We ran DFT (r2SCAN) on Zr substituting for Hf in C15 HfFe2 (space group Fd-3m) (25% Zr) and found that its density of states within about 0.4 eV of the Fermi level is 0.488 states/eV per atom, its spin polarisation near the Fermi level is 0.48 %, its net spin moment of the cell is 14.26 μB and its largest spin moment on one atom is 2.400 μB.
We ran PET-OMat-S (machine-learned potential) on the (10-10) surface of VMoN2 (space group P-3m1) (4.9 Å film) and found that its surface energy is 1.79 J/m2.
When an As dopant on a Ge site in monoclinic ordered Si0.875Ge0.125 (space group Cm, No. 8) (1/4 substitution) is calculated with DFT (LDA), the calculated gap between filled and empty levels is 0.000 eV.
We ran PBE+D3(BJ) on rhombohedral ordered Zn0.5Cd0.5PO3 (space group R3, No. 146) and found that its formation energy is -1.45 eV/atom.
We ran DFT-PBEsol on a neutral interstitial Li atom in monoclinic CsGaTe2 (space group C2/c, No. 15) (32-atom host supercell, chemical potentials taken from the elemental phases) and found that its formation energy is 0.06 eV.
When tetragonal ZrSiO4 (space group I-4m2, No. 119) is calculated with DFT-PBE, the volume is 11.8 Å³/atom. Experimentally, ZrSiO4 (I41/amd) has a volume of 10.90 Å³/atom (diffraction).
We ran DFT-PBE on the O3-NaCoO2 (11-20) surface (8.7 Å thick) (remark: doubtful: the gap is so narrow that the bands may be crossed or inverted) and found that its calculated smallest direct gap is 0.037 eV.
When an atomically thin sheet of monoclinic ordered MoS0.5Se1.5 (space group P2_1/m, No. 11) (number of layers: 1) is calculated with PBE+D3(BJ), the cleavage energy is 0.54 J/m2.
We ran DFT-PBE on the cubic PbTe (110) surface (space group Fm-3m, No. 225) (13.5 Å thick) and found that its electron affinity is 3.94 eV. In the lab, PbTe (Fm-3m) shows an electron affinity of 4.6 eV (photoemission).
We ran HSEsol on CuInAl4S8 (space group R3m) and found that its calculated widest gap near the Fermi level is 1.964 eV and its calculated gap between filled and empty levels is 1.964 eV.
When monoclinic ScInGe2O7 (space group C2, No. 5) is calculated with DFT-PBE, the mean distance from Ge to its 4 nearest neighbours is 1.772 Å.
When an atomically thin sheet of trigonal SnSSe (space group P3m1, No. 156) (thickness of 4 layers) is calculated with HSE06@PBE (remark: doubtful), the ionization energy is 6.67 eV.
When a (001) film of PbF2 (about 8 Å thick, with Sn for the outermost Pb) is calculated with DFT-PBEsol, the calculated smallest direct gap is 4.036 eV.
When cubic ordered CdTe0.25Se0.75 (space group P-43m, No. 215) is calculated with Stillinger-Weber (force field), the volume is 29.2 Å³/atom.
We ran DFT-PBE on the rhombohedral CdIn4As4S (11-20) surface (space group R3m, No. 160) (8.7 Å thick) and found that its electron affinity is 4.17 eV.
When the (001) surface of scheelite-type PbWO4 (space group I41/a) (12.3 Å film) is calculated with r²SCAN+SOC, the electron affinity is 4.23 eV.
When In3GaP4 (space group P-43m) is calculated with DFT-PBEsol, the calculated widest gap near the Fermi level is 0.763 eV and the calculated gap between filled and empty levels is 0.763 eV. In experiments on In0.75Ga0.25P (P63mc), the band gap is 1.6 eV (nanostructure, 10 K, photoluminescence assigned to band-to-band emission).
When orthorhombic PbSnTe2 (space group Cmmm, No. 65) (biaxially strained by -1% in the (110) plane ({100} in cubic notation)) is calculated with DFT-PBE, the calculated gap between filled and empty levels is 0.056 eV.
We ran DFT-PBE on monoclinic BiSb3Se2Te4 (space group Cm, No. 8) and found that its volume is 33.0 Å³/atom.
We ran PET-OMAD-S (machine-learned potential) on a neutral Mo-site vacancy in orthorhombic ZrMoSi (space group Fmmm, No. 69) (24-atom host supercell, chemical potentials taken from the elemental phases) and found that its formation energy is 3.24 eV.
We ran DFT-PBEsol on rhombohedral LuIn3Al4O12 (space group R3, No. 146) and found that its formation energy is -2.61 eV/atom.
When a S dopant on a N site (site 3 of 4) in monoclinic ordered ZnGe0.5Si0.5N2 (space group Pc, No. 7) (S doping level: 12.5%) is calculated with mBJ, the calculated widest gap near the Fermi level is 2.647 eV and the calculated gap between filled and empty levels is 0.000 eV.
When InGaAl2SbAs3 (space group Pm) is calculated with DFT-PBEsol, the volume is 25.6 Å³/atom.
When the rhombohedral BAlAsSb (11-20) surface (space group R3m, No. 160) (7.8 Å thick) is calculated with DFT-PBE, the ionization energy is 4.97 eV.